- Sr2CuO3 (Immm): DFT (PBEsol) DOS within ~0.4 eV of EF 0.123 states/eV per atom
- L10 VPt: vdW-DF-cx DOS within ~0.4 eV of EF 0.850 states/eV per atom
- MoTeSeF (P2/m), m/n superlattice, m = 1, n = 1: SCAN+rVV10 (remark: doubtful: the cells may differ in a second way, such as a distortion that only some of them made, so their differences needn't come from the stated change) DOS within ~0.4 eV of EF 0.400 states/eV per atom
- Co4Pt2Cu3Ni3 (Pmm2), m/n superlattice, m = 1, n = 1: r2SCAN meta-GGA DOS within ~0.4 eV of EF 0.896 states/eV per atom, spin polarisation near the Fermi level -66.13 %, max. atomic spin moment ms 2.007 μB
- NbMo2 (P-3m1): HSE06 hybrid DFT DOS within ~0.4 eV of EF 0.443 states/eV per atom
- Au (Im-3m): DFT (PBEsol) DOS within ~0.4 eV of EF 0.281 states/eV per atom
- B19 TiAu (Pmma): DFT (PBEsol) DOS within ~0.4 eV of EF 1.079 states/eV per atom, spin polarisation near the Fermi level 7.21 %, max. atomic spin moment ms 0.420 μB; vs experimental value: ordered moment = 0.15 μB (orthorhombic Pmma, for Ti, neutron diffraction)
- TaNbCr2C2 (P3m1): DFT-LDA DOS within ~0.4 eV of EF 0.523 states/eV per atom